## Ag3PSe4 [Pmn21, no. 31], (001)-plane biaxial strain: -3%
r2SCAN meta-GGA results
computed bandgap: 1.0 eV

## In3BNAs3 [R3m, no. 160]
HSE06 hybrid DFT results
computed bandgap: 0.0 eV

## CdSc2SnO6 [R3, no. 146]
HSE06 hybrid DFT results
computed bandgap: 4.3 eV

## MnFeZn4 [Immm, no. 71]
HISS results
computed bandgap: 0.0 eV

## La2Ru2CPb2 [C2/m, no. 12]
HSE06 hybrid DFT results
computed bandgap: 0.0 eV

## C7H5Br2NO2 [P-1, no. 2]
HSE06+D3(BJ) results
computed bandgap: 3.8 eV

## Sc3CoGa3Ge2 [P-62m], -0.75% uniaxial strain along [1-100]
HSE06 hybrid DFT results
computed bandgap: 0.0 eV

## InF3 [R-3c]
GW (G0W0 from PBE) results
computed bandgap: 7.4 eV
experiment: band gap 8.2 eV

## MgSc2S4 [Fd-3m, no. 227], [001] axis strained uniaxially by +3%
PBE0 results
computed bandgap: 3.3 eV
experiment: unstrained MgSc2S4 (Fd-3m): band gap 3.0 eV (powder, 300 K, optical)

## CoSnNi6 [P4/mmm]
rSCAN results
computed bandgap: 0.0 eV

## ordered Sn0.5Si0.3Ge0.2 [Cm, no. 8]
rMS-RPBEl results
computed bandgap: 0.0 eV

## NaBaVF6 [P312, no. 149], under biaxial strain of +1% in the (0001) plane, other dimensions fixed
HSE06 hybrid DFT results
computed bandgap: 3.7 eV

## AlB2N3 [C2/m, no. 12], at 1.5 GPa
DFT-LDA results
computed bandgap: 2.7 eV

## LaZrN2 [R-3m, no. 166], (0001)-plane biaxial strain: +2.25%
rev-vdW-DF2 results
computed bandgap: 0.0 eV

## ordered Si0.75Ge0.25C [Cm, no. 8], ordered, space group Cm, 42% unlike pairs
GFN1-xTB (tight binding) results
computed bandgap: 2.4 eV

## BSe [Fmm2, no. 42]
r2SCAN+rVV10 results
computed bandgap: 2.1 eV